{"formula": "TiPdO4", "sg": "Cmmm", "xc": "r²SCAN", "remark": "without LO-TO splitting", "ω_max(Γ) [1/cm]": 767}
{"formula": "Nd2TeS2", "sg": "P-3m1", "xc": "r2SCAN+rVV10", "remark": "without LO-TO splitting", "ω_max(Γ) [1/cm]": 275}
{"formula": "AuYBaTe2Se", "sg": "Cmcm", "xc": "r2SCAN+rVV10", "remark": "has imaginary modes; without LO-TO splitting", "ω_max(Γ) [1/cm]": 172}
{"formula": "Sr2CuB2O6", "sg": "C2/m", "xc": "r²SCAN", "remark": "without LO-TO splitting", "ω_max(Γ) [1/cm]": 1329}
{"formula": "BaO3", "sg": "Aea2", "xc": "r²SCAN", "remark": "without LO-TO splitting", "ω_max(Γ) [1/cm]": 916}
{"formula": "MgTe2O5", "sg": "Pbcn", "xc": "r²SCAN", "remark": "without LO-TO splitting", "ω_max(Γ) [1/cm]": 816}
{"formula": "K2Te", "sg": "Fm-3m", "xc": "r2SCAN+rVV10", "remark": "without LO-TO splitting", "ω_max(Γ) [1/cm]": 115}
{"formula": "Ga4CdSb4Se", "sg": "R3m", "xc": "r2SCAN+rVV10", "remark": "without LO-TO splitting", "ω_max(Γ) [1/cm]": 246}
{"formula": "Sc2YN3", "sg": "Immm", "xc": "r²SCAN", "remark": "without LO-TO splitting", "ω_max(Γ) [1/cm]": 557}
{"formula": "AlB2-type Ga2Ba", "sg": "P6/mmm", "xc": "r²SCAN", "remark": "without LO-TO splitting", "ω_max(Γ) [1/cm]": 188}
{"formula": "Ga4Ir4Sr3", "sg": "I-43m", "xc": "r²SCAN", "remark": "without LO-TO splitting", "ω_max(Γ) [1/cm]": 268}
{"formula": "Zr4YO9", "sg": "P1", "xc": "r²SCAN", "remark": "without LO-TO splitting", "ω_max(Γ) [1/cm]": 662}
{"formula": "MnKCl3", "sg": "Pnma", "xc": "r2SCAN+U", "remark": "without LO-TO splitting", "ω_max(Γ) [1/cm]": 279}
{"formula": "Ir2CaSr7O12", "sg": "R32", "xc": "PBEsol+U", "remark": "without LO-TO splitting", "ω_max(Γ) [1/cm]": 596}
{"formula": "Sr3Ge2As4", "sg": "P2_1/c", "xc": "r2SCAN+rVV10", "remark": "without LO-TO splitting", "ω_max(Γ) [1/cm]": 281}
{"formula": "Sr4CaTe5", "sg": "I4/mmm", "xc": "r2SCAN+rVV10", "remark": "without LO-TO splitting", "ω_max(Γ) [1/cm]": 176}
{"formula": "Tl2GeS3", "sg": "P-1", "xc": "r2SCAN+rVV10", "remark": "without LO-TO splitting", "ω_max(Γ) [1/cm]": 419}
{"formula": "RhPdSrO6", "sg": "P312", "xc": "r²SCAN", "remark": "without LO-TO splitting", "ω_max(Γ) [1/cm]": 656}
{"formula": "TlRe3Se4Cl2", "sg": "P-1", "xc": "r2SCAN+rVV10", "remark": "without LO-TO splitting", "ω_max(Γ) [1/cm]": 313}
{"formula": "thiospinel Rh2CoS4", "xc": "r²SCAN", "remark": "without LO-TO splitting", "ω_max(Γ) [1/cm]": 367}
{"formula": "zinc-blende CdTe", "experiment": "highest zone-centre phonon 141 cm⁻¹ (Raman scattering)", "xc": "r2SCAN+rVV10", "remark": "without LO-TO splitting", "ω_max(Γ) [1/cm]": 140}
{"formula": "L21 SnVFe2", "xc": "r²SCAN", "remark": "without LO-TO splitting", "ω_max(Γ) [1/cm]": 235}
{"formula": "Ca2MoF8", "sg": "C2/m", "xc": "r2SCAN+U", "remark": "without LO-TO splitting", "ω_max(Γ) [1/cm]": 573}
{"formula": "NaGaH3BP2O10", "sg": "C2/c", "xc": "r²SCAN", "remark": "has imaginary modes; without LO-TO splitting", "ω_max(Γ) [1/cm]": 3556}
{"formula": "Al2ScCON", "sg": "R-3m", "xc": "r²SCAN", "remark": "without LO-TO splitting", "ω_max(Γ) [1/cm]": 772}
{"formula": "NaTlAc2Te4", "sg": "P2/m", "xc": "r2SCAN+rVV10", "remark": "without LO-TO splitting", "ω_max(Γ) [1/cm]": 127}
{"formula": "Ta2Pd3S8", "sg": "Pbam", "xc": "r²SCAN", "remark": "without LO-TO splitting", "ω_max(Γ) [1/cm]": 396}
{"formula": "Lu2TiO5", "sg": "Pnma", "xc": "r²SCAN", "remark": "without LO-TO splitting", "ω_max(Γ) [1/cm]": 755}
{"formula": "GaZn2CuS4", "sg": "I-42m", "xc": "r²SCAN", "remark": "without LO-TO splitting", "ω_max(Γ) [1/cm]": 354}
{"formula": "As2Se2S", "sg": "C2/m", "xc": "r2SCAN+rVV10", "remark": "without LO-TO splitting", "ω_max(Γ) [1/cm]": 335}
{"formula": "Bi2MgRuO6", "sg": "P21/c", "xc": "r²SCAN", "remark": "without LO-TO splitting", "ω_max(Γ) [1/cm]": 646}
{"formula": "γ-V2CoO6", "sg": "P-1", "xc": "r2SCAN+U", "remark": "without LO-TO splitting", "ω_max(Γ) [1/cm]": 991}